[SevenNet-l3i5 (machine-learned potential)] orthorhombic CaS2 (No. 63): G_VRH = 16.84 GPa, Hill Young's modulus EH = 43.92 GPa, polycrystalline Poisson's ratio ν (Hill average) = 0.304, speed of sound (longitudinal, polycrystalline) = 4.960 km s⁻¹, isotropic aggregate VS = 2.633 km s⁻¹, Debye temperature ΘD from the average sound velocity = 304.8 K
[AM05] monoclinic MoTa4Ti (No. 12), -0.75% strain applied along the [100] axis: density of electronic states g(E) within roughly 0.2 eV on either side of the Fermi level = 1.324 states/eV per atom
[MS-B86bl] tetragonal Sn2C (No. 119): formation energy per atom = 0.74 eV per atom
[r2SCAN+rVV10] rhombohedral MoSeTe (No. 160): electron band mass = 0.60 m₀
[AFQMC] sphalerite ZnTe: bulk modulus K = 51 GPa [observed: bulk modulus 51 GPa]
[DFT (PBEsol)] orthorhombic SnSi3 (No. 59), -4.5% strain applied along the [010] axis: mean atomic volume = 22.6 Å³ per atom
[HLE16] AuSbO4 (C2/c): average high-frequency dielectric constant = 4.352, direction-averaged n(0) = 2.086
[DFT-LDA] tetragonal Pt2Si (remark: without LO-TO splitting): highest-frequency Γ mode without LO–TO splitting = 348 cm⁻¹
[TPSS] hexagonal Au3Mo (No. 194): density of electronic states g(E) within roughly 0.2 eV on either side of the Fermi level = 1.000 states/eV per atom
[r2SCAN meta-GGA] BaMgTl2Cl6 (R-3), on the lattice of SrMgTl2Cl6: computed bandgap = 4.47 eV
[r2SCAN meta-GGA] Zr2N2Te (P63/mmc), at 10 GPa (remark: without LO-TO splitting): highest-frequency Γ mode without LO–TO splitting = 627 cm⁻¹
[HSE06 hybrid DFT] LaPdZnSi2 (I-4m2), on the lattice of LaPdZnGe2: density of electronic states g(E) within roughly 0.2 eV on either side of the Fermi level = 0.195 states/eV per atom
[DFT (PBEsol)] tetragonal AgTiZr (No. 107), +2% strain applied along the [100] axis: mean atomic volume = 18.7 Å³ per atom
[vdW-DF-cx] cubic Sn3Ge (No. 225) (remark: doubtful: the k-mesh, or the interpolation on it, may be too coarse): density of electronic states g(E) within roughly 0.2 eV on either side of the Fermi level = 0.542 states/eV per atom, ⟨vF⟩ = 11.97 10⁵ m/s
[DFT (PBEsol)] rhombohedral Al5P3As2 (No. 160) (remark: without LO-TO splitting): highest-frequency Γ mode without LO–TO splitting = 453 cm⁻¹
[DFT (PBEsol)] hexagonal ZnPtSc (No. 189): computed bandgap = 0.00 eV
[HSE06 hybrid DFT] OsFeP4 (P2/m): length of lattice vector a = 4.986 Å, cell parameter along the b axis = 2.822 Å, c = 5.765 Å, density = 7.574 g/cc, average nearest-neighbour interatomic distance = 2.250 Å, average distance from Os to its 6 nearest neighbors = 2.350 Å
[PET-OMAD-S (machine-learned potential)] rhombohedral Al2In2P3As (No. 160), (0001) in-plane biaxial strain of -1.5%: mean atomic volume = 23.0 Å³ per atom
[r2SCAN+SOC] Cs2SCl4IBr (I4mm): computed bandgap = 1.46 eV
[r2SCAN meta-GGA] tetragonal TaMgN2 (No. 123): ρλ figure of merit for basal-plane transport = 10.77 10⁻¹⁶ Ω m², c-axis resistivity–mean free path product = 11.70 10⁻¹⁶ Ω m²
[N12] tetragonal ZnCsRbO2 (No. 107): electron band mass = 0.53 m₀
[r2SCAN-L] cubic Mn3Si (No. 223) (remark: doubtful): mean atomic volume = 10.9 Å³ per atom [observed: Mn3Si (Fm-3m): volume 11.71 Å³/atom (diffraction)]
[DFT (PBEsol)] tetragonal BaLi4N2 (No. 141): directionally averaged hole effective mass (harmonic mean) = 1.940 m₀, G_VRH = 21.59 GPa, Hill Young's modulus EH = 57.01 GPa, C11 = 118.6 GPa, C12 = 9.71 GPa
[HISS] monoclinic Sn3Ga4GeSe4 (No. 8) (remark: doubtful: it includes the strain energy of another functional's geometry): excess enthalpy over a mechanical mixture of R-3m GaGeSe and R-3m GaSnSe = 2.497 meV per atom